First-principles data

Formula  Space group  System  Method  Remark  Result  measured
IrNiGeSi  P4mm  -  PBEsol  -  lowest Γ-point phonon frequency excluding acoustic modes (imaginary reported as negative) 101.9 cm-1  -
rock-salt ZrN  Fm-3m  -  LAK  -  density of electronic states g(E) within roughly 0.2 eV on either side of the Fermi level 0.334 states/eV per atom; mean magnitude of the group velocity on the Fermi surface 10.22 10⁵ m/s; Voigt–Reuss–Hill shear modulus 152.3 GPa; VRH-averaged elastic modulus E 380.0 GPa; C11 527.3 GPa; C12 112.5 GPa  shear modulus = 160 GPa, Young's modulus = 510 GPa (fcc), C11 = 471 GPa (295 K, neutron scattering), C12 = 88 GPa (rock salt)
iron nickel hafnium oxide FeNiHf2O6  R3  +3% biaxial strain in the (0001) plane  PBEsol  doubtful  strain energy Es 21.21 meV per atom  -
spinel ZnGa2O4  -  -  PBEsol  doubtful: it includes the strain energy of another functional's geometry  ΔHf -1.9 eV atom⁻¹  -
lead tin oxide PbSnO2  -  2D sheet, +4% biaxial strain in its plane  WC  doubtful  E_vac − E_CBM 3.3 eV  -
titanium nickel silicide Ti7NiSi8  Cm  -4.5% biaxial strain in the (001) plane  SevenNet-l3i5 (machine-learned potential)  -  strain energy Es 38.17 meV per atom; average in-plane normal stress (+ tensile, − compressive) -9.190 GPa  -
Fe6PtNi  P4/mmm  -0.5% uniaxial strain along [100]  PBE  -  net magnetic moment μ 2.2 μ_B/atom  -
indium lead hafnium oxide In2PbHfO4  P-3m1  -  PBE  -  density of electronic states g(E) within roughly 0.2 eV on either side of the Fermi level 0.266 states/eV per atom  -
Co3Pt2Mn intermetallic  P4/mmm  -  WC  -  density of electronic states g(E) within roughly 0.2 eV on either side of the Fermi level 1.132 states/eV per atom; spin polarisation in the vicinity of the Fermi level -8.05 %; max. atomic spin moment ms 2.259 μB  -
Hf2CN  R-3m  +1% biaxial strain in the (0001) plane  MACE-MPA-0 (machine-learned potential)  -  strain energy Es 4.220 meV per atom; average in-plane normal stress (+ tensile, − compressive) 5.509 GPa  -
Ge2N2O  Cmc2_1  -  PBE+D3(BJ)  -  average volume per atom 14 A^3/atom  volume = 13.68 Å³/atom (diffraction)
Hf2Pd intermetallic  I4/mmm  -  PBE  -  theoretical density 13.15 g/cm^3; nearest-neighbor distance averaged over all atoms 2.889 Å; a 3.286 Å; unit cell dimension c 10.84 Å; average nearest-neighbor distance at the 14-coordinate Hf site 3.148 Å  a = 3.251, c = 11.061 Å (diffraction)
tantalum niobium nitride TaNbN2  P321  +1.5% uniaxial strain along [1-100]  PBEsol  -  average volume per atom 11 A^3/atom  -
HfTi3N4Cl4  Cmm2  -  vdW-DF-cx  -  directionally averaged hole effective mass (harmonic mean) 0.346 m0  -
TiSiO4  P2  -  MACE-MPA-0 (machine-learned potential)  without LO-TO splitting  ω_max(Γ) 1045 cm-1  -
ruthenium cobalt iridium silicide RuCoIr2Si8  P2/m  +3% uniaxial strain along [010]  vdW-DF-cx  -  density of electronic states g(E) within roughly 0.4 eV on either side of the Fermi level 0.444 states/eV per atom  -